- gamma-InSe, Pd atom occupying an In lattice site (site 2 of 2), 1/14 substitution: BEEF-vdW net magnetic moment of the simulation cell (spin only) 1 Bohr magnetons, largest on-site spin moment 0.377 Bohr magnetons
- Pt3S4Te2 (space group C2/m), Bi substituting for Te, 1 in 6: rVV10 electronic density of states near the Fermi level (within about 0.4 eV) 0.288 states/eV per atom
- monoclinic ZnWO<sub>4</sub>, Sc atom occupying a Zn lattice site, 1/4 substitution: hybrid DFT (HSE06) calculated width of the largest electronic gap close to E<sub>F</sub> 3.550 eV, calculated energy of the lowest unoccupied state relative to the highest occupied state 0.947 eV, net magnetic moment of the simulation cell (spin only) 1 Bohr magnetons, largest on-site spin moment 0.440 Bohr magnetons
- TiSe2, P substituting for Se in a sheet, 1 in 24: DFT-PBEsol substitutional energy 1.54 eV
- monoclinic As3 Bi1 Sb2 Sc6 (space group C2/m): hybrid DFT (HSE06) (remark: doubtful: it includes the strain energy of another functional's geometry) ΔE<sub>f</sub> -1.31 eV/atom
- cubic Mn1 Ni6 Sn1 (space group Fm-3m): DFT (r2SCAN) crystallographic density D<sub>x</sub> 9.118 g/cm³, average nearest-neighbor distance ⟨d<sub>NN</sub>⟩ 2.568 Å, lattice constant a 7.262 Å, Mn–neighbour distance averaged over the 12 closest atoms 2.568 Å, Sn–neighbour distance averaged over the 12 closest atoms 2.568 Å
- orthorhombic Al2 As1 Sb1 (space group Amm2), (010)-oriented surface, 8.1 Å thin film: DFT (r2SCAN) electronic density of states near the Fermi level (within about 0.2 eV) 0.394 states/eV per atom
- NiAgS4 (space group P2/c), neutral S vacancy (site 2 of 2), 24-atom cell: vdW-DF-cx electronic density of states near the Fermi level (within about 0.4 eV) 0.488 states/eV per atom
- monoclinic Al1 Mg1 Sb1 Te1 (space group Cm): DFT (r2SCAN) volume per atom 31.4 Å³ per atom
- tetragonal Cu1 Se1 Tl1 (space group P4/nmm), ultrathin sheet, 2-layer slab: DFT (LDA) calculated band-gap energy 0.17 eV [experimental value: Cu1 Se1 Tl1 (P4/nmm): band gap 0.56 eV (polycrystal, doped, Arrhenius fit of Hall carrier density)]
- orthorhombic Mo1 N3 Y1 (space group Ama2): PET-OMat-S (machine-learned potential) (remark: without LO-TO splitting) highest optical phonon frequency at Γ 894 cm-1
- tetragonal Hf2 La2 O5 Se2 (space group I4/mmm): DFT (r2SCAN) directionally averaged hole effective mass (harmonic mean) 0.584 m₀
- orthorhombic Mo1 N3 Ta2 (space group Pmc2<sub>1</sub>), (110)-oriented surface, 8.2 Å thin film: DFT-PBEsol work function φ 3.88 eV
- Co3Si (space group Cmcm), (001) surface, 3.6 Å film: DFT-PBEsol magnetic moment per atom 0.98 μB/atom
- monoclinic Fe5 Ni7 (space group C2/m), (100)-oriented surface, 10.5 Å thin film: DFT-PBEsol calculated band-gap energy 0.00 eV
- monoclinic Au1 Pd1 (space group C2/m), Cu atom occupying an Au lattice site, 1/18 substitution: DFT-PBEsol electronic density of states near the Fermi level (within about 0.4 eV) 0.952 states/eV per atom
- rhombohedral H1 Te2 V1 (space group R3m), ultrathin sheet, 2-layer slab: TASK IP 4.86 eV
- rhombohedral B2 Ca1 In1 O6 (space group R-3), Si atom occupying an In lattice site, 1/4 substitution: r2SCAN+SOC electronic density of states near the Fermi level (within about 0.4 eV) 0.453 states/eV per atom
- triclinic As2 In7 Sb5 (space group P1), Ga atom occupying an In lattice site (site 1 of 7), 1/14 substitution: r2SCAN+rVV10 (remark: doubtful: it includes the strain energy of another functional's geometry) substitutional energy 0.00 eV
- CsI2Br (space group Pnma), (001) surface, 14.5 Å film: PET-MAD-S 1.6 (machine-learned potential) surface energy σ 0.11 J m-2
- rhombohedral F6 Pb1 Re1 (space group R-3): hybrid DFT (HSE06) calculated width of the largest electronic gap close to E<sub>F</sub> 3.764 eV, calculated energy of the lowest unoccupied state relative to the highest occupied state 3.764 eV, largest on-site spin moment 2.697 Bohr magnetons
- tetragonal Mo1 N1 Ta1 (space group P4/nmm), Pb atom occupying a Ta lattice site, 1/8 substitution: hybrid DFT (HSE06) substitutional energy 6.60 eV
- WNi2 (space group Immm), (110) surface, 4.2 Å film: HISS (remark: doubtful: it includes the strain energy of another functional's geometry) surface energy σ 2.68 J m-2
- tetragonal Mg3 Rh4 Ti1 (space group P4/mmm): SCAN electronic density of states near the Fermi level (within about 0.4 eV) 0.383 states/eV per atom
- monoclinic Ru6 Sc5 Zr1 (space group C2/m), Ti atom occupying a Sc lattice site (site 3 of 3), 1/10 substitution: hybrid DFT (HSE06) substitutional energy -0.50 eV
- tetragonal As1 Ga1 In4 Sb4 (space group I-4m2): DFT-PBEsol bulk modulus K 46 GPa
- tetragonal Cd2 Se1 Te3 Zn2 (space group P-4m2): DFT (r2SCAN) lattice constant a 4.390 Å, unit cell dimension c 12.52 Å
- Sr1 Tl3, slab model of the (111) surface, around 8 Å in thickness: optB88-vdW (remark: doubtful: the k-mesh, or the interpolation on it, may be too coarse) electronic density of states near the Fermi level (within about 0.2 eV) 0.802 states/eV per atom
- Sc3Rh2Pt (space group P4/mmm): hybrid DFT (HSE06) calculated band-gap energy 0.00 eV
- Ba1 Ni1 O2, slab model of the (100) surface, around 14 Å in thickness: DFT-PBEsol lattice constant a 4.729 Å, unit-cell parameter b 9.176 Å, average nearest-neighbor distance ⟨d<sub>NN</sub>⟩ 2.045 Å, distance between the outermost atomic planes 13.30 Å
- TiRuRhAl (space group F-43m), (110) surface, 4.3 Å film: hybrid DFT (HSE06) calculated band-gap energy 0.00 eV
- In2B2As3Sb (space group P1): DFT (r2SCAN) volume per atom 21.4 Å³ per atom